At the MACE-MPA-0 (machine-learned potential) level, MgScGa$_{6}$ [P4/mmm] shows a lowest ω$_{opt}$(Γ) (< 0 if imaginary) of 55.51 cm^-1.
At the DFT-LDA level, Ir7In [Fm-3m] shows a bulk modulus K of 352 GPa.
According to PBEsol on HSE06 bands+SOC, GaBP$_{2}$ [P-4m2] (-1.6% [100] uniaxial strain) (remark: doubtful) has an electron mobility along the stress direction at 300 K of 1078 cm²/(V s), a direction-averaged hole drift mobility at 300 K of 796.8 cm²/(V s), a hole mobility parallel to the applied stress at 300 K of 1527 cm²/(V s) and an average μ$_{h}$ normal to the stress axis at 300 K of 431.8 cm²/(V s).
According to r²SCAN, Hg$_{2}$SeTe [R3m] has a mean atomic volume of 32 Å³ per atom.
According to r²SCAN, LuNi4Sn [F-43m] has an e-ph coupling constant of 0.263 and an electron mean free path λ (300 K) of 4.234 nm.
According to HSE, CdSiN$_{2}$ [I-42d] (-1.5% equibiaxial strain in (001)) has a calculated energy gap of 3.1 eV.
According to GGA-PBEsol, CaN$_{6}$ [Fddd] (remark: without LO-TO splitting) has a highest Γ-point phonon frequency of 2175 cm^-1.
At the r2SCAN+SOC level, SrMgAl [P4/nmm] shows a ΔE$_{f}$ of -0.2 eV/atom.
At the HSE level, CrCo2Ga [I4/mmm] shows a net spin moment of 1.7 μB per atom. Experimentally, CrCo2Ga (L2_1 Heusler, Fm-3m) has a saturation moment per atom of 0.752 μB.
At the r²SCAN level, Na$_{3}$LiBe$_{2}$S$_{4}$ [Cm] shows a mean atomic volume of 18 Å³ per atom.
According to GW (G0W0@HSE06), InAl$_{3}$Sb$_{4}$ [P-43m] (P = 1 GPa) has a calculated energy gap of 1.6 eV.
According to GGA-PBEsol, Zn$_{5}$SSe$_{4}$ [I4/mmm] has a calculated energy gap of 0.0 eV. Experiment gives ZnS0.2Se0.8 (P63mc) a band gap of 2.84 eV (nanostructure, UV-vis absorption edge).
According to GGA-PBEsol, Zr4Mo4Al3Ga [Amm2] (-2.4% biaxial strain in the (001) plane) has a density of states within about 0.4 eV of the Fermi energy of 0.527 states/eV per atom and an average in-plane stress (σ$_{xx}$ + σ$_{yy}$)/2 (tensile > 0) of -7.398 GPa.
According to GGA-PBEsol, ScCu$_{4}$ZnAl$_{2}$ [P4/mmm] (fixed TiCu$_{4}$ZnAl$_{2}$ cell) has a density of states within about 0.2 eV of the Fermi energy of 0.372 states/eV per atom.
According to LAK, La$_{2}$Y$_{2}$Ge$_{2}$O [I4/mmm] (remark: doubtful: the average over energy may be far from the value at the Fermi level itself, and can even change the other way) has a density of states within about 0.2 eV of the Fermi energy of 0.937 states/eV per atom.
At the vdW-DF2 level, SrWS$_{4}$ [I4$_{1}$/a] (remark: without LO-TO splitting) shows a highest Γ-point phonon frequency of 453 cm^-1.